Simulation summary

compound	symmetry	system	theory	calculated band gap E_g [eV]	measured
Sr4Mg3Ag	-	film with its surfaces parallel to the (110) planes, about 11 Å thick, orientation given in the ordered crystal's axes, with barium in place of the outermost strontium	AM05	0.00	-
SbAs3N4O4	P1, No. 1	-	hybrid DFT (HSE06)	3.50	-
Ca3Ga4Si2	C2/m, No. 12	-	DFT (r2SCAN)	0.00	-
Ru2CoNi	P-6m2	(11-20) surface, 5.2 Å film	PBEsol+DMFT	0.00	-
ordered SnS1.2Se0.8	C2/m, No. 12	2D slab, thickness 1 layer	HSE06+D3	1.83	bulk SnS1.2Se0.8 (alloy, P-3m1): band gap = 1.71 eV (300 K, piezoreflectance)
LuSeO3F	P2_1/m, No. 11	(010)-oriented surface, d_slab = 10.3 Å	hybrid DFT (HSE06)	5.33	-
Cu2TiTe3	P2_1/m, No. 11	2D slab, 2L	rVV10	0.00	-
Tl4InBr5	I4/m, No. 87	(110)-oriented surface, d_slab = 22.0 Å	hybrid DFT (HSE06)	2.71	-